1. Pb3As2O8 [C2]: HSE06 theoretical lowest direct band-gap energy E_dir 4.729 eV
2. Cs3AlO3 [P21/c], [100]–[010] shear strain: +1.5%: PBEsol E(ε) − E(0) 0.166 meV/atom, τ_shear 0.145 GPa
3. tetragonal lead(II) titanate [P4mm]: PBEsol V/N 13 Å^3/atom [experimental value: volume = 12.68 Å³/atom (298 K, diffraction)]
4. Ag2PbSnS4 [C2/m]: PBE E_f -0.2 eV per atom
5. Ag2CoAl [P3m1], P = 2.5 GPa: PBEsol N(E) within ~0.2 eV of EF 0.627 states/eV per atom, ⟨vF⟩ 3.919 10⁵ m/s, spin polarization ratio near the Fermi energy -40.57 %, largest local spin magnetic moment μ_spin 1.218 μ_B
6. Pb2SbBr [P3m1], in the unit cell of Pb2SbI: WC theoretical lowest direct band-gap energy E_dir 0.640 eV
7. Hf2Ti2VN5 [I4/mmm], under biaxial strain of -1% in the (001) plane: PBEsol lattice parameter a 3.033 angstrom, c lattice constant 21.64 angstrom, theoretical density 9.571 g/cc, mean distance to the closest neighbouring atom 2.072 angstrom, shortest Ti–neighbor distance in the first coordination shell 1.990 angstrom, distance from Ti to its farthest first-shell neighbor 2.280 angstrom
8. CO2 [P3121]: PBE (remark: doubtful: it includes the strain energy of another functional's geometry) ΔE (vs. P6222 phase) -158.6 meV/atom
9. SiTi [I-4m2]: r²SCAN V/N 16 Å^3/atom
10. ordered Sr0.5Ca0.5F2 [P4/mmm]: PBE V/N 15 Å^3/atom
11. ordered Si0.5Ge0.25Sn0.25 [Pmm2], +3% uniaxial strain parallel to [001]: GFN1-xTB (tight binding) E(ε) − E(0) 3.884 meV/atom, σ_uniaxial (tensile > 0) 1.790 GPa
12. Ga2BAs3 [P3m1], under biaxial strain of -1% in the (0001) plane: PBEsol V/N 19 Å^3/atom